DFT results

zirconium molybdenum telluride ZrMoTe4 in Cm, No. 8 by r2SCAN+rVV10 -> volume 28 Å³ per atom
Cs2SnCl3Br in I4mm, No. 107 by PBEsol -> volume 38 Å³ per atom
W by r2SCAN -> volume 16 Å³ per atom; vs lab value: volume = 15.85 Å³/atom (diffraction)
Ni2MoGe3 in Pmc21 by PET-OMat-S (machine-learned potential) -> volume 14 Å³ per atom
Zr4FeNiAs2 in Pm by r2SCAN+rVV10 -> volume 18 Å³ per atom
Sr-Cu-Ag-Zn compound Sr3Cu2AgZn3 in P-62c, No. 190 by r2SCAN -> volume 23 Å³ per atom
Nb2BAs in P6_3/mmc, No. 194 by r2SCAN -> volume 15 Å³ per atom
Ru-Co-Al compound Ru2CoAl3 in P4/nmm, No. 129 by SevenNet-0 (machine-learned potential) -> volume 13 Å³ per atom